{"formula": "ZnGa₂Se₄", "sg": "C2", "xc": "DFT (PBEsol)", "V/N [Å³/atom]": 23.6}
{"formula": "TiZr₂N₃", "sg": "P3̄m1", "xc": "PBE+rVV10L", "V/N [Å³/atom]": 11.2}
{"formula": "Ti₂Ta₂Si₃Ge", "sg": "Pmm2", "xc": "DFT (PBEsol)", "V/N [Å³/atom]": 15.3}
{"formula": "Dy₂Cr₁₅Si₂", "sg": "R3̄m", "xc": "DFT (PBE)", "V/N [Å³/atom]": 13.6}
{"formula": "NaNbO₃", "sg": "R3c", "case": "+2.4% biaxial strain in the (0001) plane", "xc": "DFT (PBEsol)", "V/N [Å³/atom]": 12.3, "measured": "unstrained NaNbO3 (R3c): volume = 11.93 Å³/atom (84 K, diffraction)"}
{"formula": "YIn₃N₄", "sg": "Pmmm", "xc": "PET-OMat-S (machine-learned potential)", "V/N [Å³/atom]": 13.5}
{"formula": "K₂Fe₃PdO₆", "sg": "R3̄m", "xc": "PBE+U", "V/N [Å³/atom]": 17.0}
{"formula": "21R-SiC", "sg": "R3m", "case": "+1.5% uniaxial strain along [0001]", "xc": "EDIP (force field)", "V/N [Å³/atom]": 10.5, "measured": "unstrained SiC (P3m1): volume = 10.34 Å³/atom (diffraction)"}
{"formula": "ordered GaSe₀.₅S₀.₅", "sg": "P6̄m2", "case": "-1% uniaxial strain along [1-100]", "xc": "PET-OMAD-S+D3(BJ) (machine-learned potential)", "V/N [Å³/atom]": 21.4}
{"formula": "La₅Sn₃", "sg": "P6₃/mcm", "xc": "DFT (PBE)", "V/N [Å³/atom]": 34.5}
{"formula": "ordered ScGe₀.₅Si₀.₅", "sg": "Amm2", "case": "-0.5% biaxial strain in the (001) plane", "xc": "MACE-MPA-0 (machine-learned potential)", "V/N [Å³/atom]": 18.5}
{"formula": "SrBaTi2O6", "sg": "Fm-3m", "xc": "SevenNet-l3i5 (machine-learned potential)", "V/N [Å³/atom]": 12.7}
{"formula": "SbB2As3", "sg": "P-6m2", "xc": "PBE+D3(BJ)", "V/N [Å³/atom]": 20.8}
{"formula": "PbSi₃C₂Ge₂", "sg": "P3m1", "xc": "PET-OMat-S (machine-learned potential)", "V/N [Å³/atom]": 18.1}
{"formula": "Ga₇AlP₃As₅", "sg": "Cm", "xc": "WC", "V/N [Å³/atom]": 22.2}
{"formula": "TiNb6N7", "sg": "R-3m", "xc": "LAK", "V/N [Å³/atom]": 11.1}
{"formula": "Cd3SSe2", "sg": "I-4m2", "xc": "optB88-vdW", "V/N [Å³/atom]": 28.4}
{"formula": "ordered GeS₀.₅Se₀.₅", "sg": "Pm", "xc": "r2SCAN+rVV10", "V/N [Å³/atom]": 22.5}
{"formula": "Pd2NiAg", "sg": "F-43m", "case": "at 10 GPa", "xc": "SevenNet-0 (machine-learned potential)", "V/N [Å³/atom]": 14.1}
{"formula": "HfTiWSi₆", "sg": "P2", "xc": "PET-OMAD-S (machine-learned potential)", "V/N [Å³/atom]": 14.2}
{"formula": "Na₆Ti₂MnF₁₈", "sg": "P3̄m1", "xc": "PBE+U", "V/N [Å³/atom]": 14.1}
{"formula": "quartz-type GeO₂", "xc": "DFT (PBEsol)", "V/N [Å³/atom]": 13.6, "measured": "volume = 13.53 Å³/atom (diffraction)"}
{"formula": "KLaSn₂S₆", "sg": "P4/mmm", "xc": "DFT (PBEsol)", "V/N [Å³/atom]": 24.5}
{"formula": "Cs2LiSbI6", "sg": "Fm-3m", "xc": "PET-OMAD-S (machine-learned potential)", "V/N [Å³/atom]": 40.9}
{"formula": "MnPt", "sg": "Pm3̄m", "xc": "r2SCAN meta-GGA", "remark": "not the ground state", "V/N [Å³/atom]": 15.1, "measured": "MnPt (P4/mmm): volume = 14.66 Å³/atom (diffraction)"}
{"formula": "GeSb₂Te₄", "sg": "I4̄m2", "case": "at 4 GPa", "xc": "DFT-LDA", "V/N [Å³/atom]": 28.0}
{"formula": "antifluorite Mg₂Sn", "xc": "CHGNet 0.3.0 (machine-learned potential)", "V/N [Å³/atom]": 26.4, "measured": "volume = 25.73 Å³/atom (diffraction)"}
{"formula": "RbKAu2", "sg": "Fm-3m", "case": "at 2 GPa", "xc": "DFT (PBE)", "V/N [Å³/atom]": 30.8}
{"formula": "Ru₂IrNi", "sg": "P2/m", "case": "at 5 GPa", "xc": "DFT (PBEsol)", "V/N [Å³/atom]": 12.7}
{"formula": "Zn2STe", "sg": "P-4m2", "case": "-1% biaxial strain in the (001) plane", "xc": "DFT (PBEsol)", "V/N [Å³/atom]": 23.1}
{"formula": "NbMoN2", "sg": "P-3m1", "xc": "PET-MAD-S 1.6 (machine-learned potential)", "V/N [Å³/atom]": 10.4}
{"formula": "BaCaHf₂O₆", "sg": "Amm2", "xc": "SevenNet-0 (machine-learned potential)", "V/N [Å³/atom]": 14.3}